First-principles data

With DFT-LDA, we obtain for C11H7AuIN [P-1, #2] (pressure: 4 GPa) a theoretical band gap of 2.04 eV. With DFT-LDA, we obtain for B2 MgLa a theoretical band gap of 0.00 eV. In experiments on it, the band gap is 0 eV (a metal, no gap). With hybrid DFT (HSE06), we obtain for Rb4HfSe4 [I-42m, #121] (fixed Rb4HfS4 cell) a theoretical band gap of 3.11 eV. With hybrid DFT (HSE06), we obtain for Zn7HgSe7Te [P3m1, #156] (+2% strain applied along the [0001] axis) a theoretical band gap of 0.94 eV. Calculations on Sn3PtS7Te [R3m, #160] (+2% strain applied along the [0001] axis) with LC-ωPBE yield a theoretical band gap of 5.59 eV. Calculations on Zr2GeSbTe2 [P-4m2, #115] with rSCAN yield a theoretical band gap of 0.00 eV. With GW (G0W0 from HSE06), we obtain for BiGa2FeO6 [R3, #146] (remark: not the ground state) a theoretical band gap of 3.63 eV. With HSE06+D3, we obtain for C18H10Cl2O2S2 [P-1, #2] (pressure: 2 GPa) a theoretical band gap of 1.94 eV. As measured, C18H10Cl2O2S2 (P-1) at ambient pressure has an optical gap of 2.08 eV (295 K, optical spectroscopy).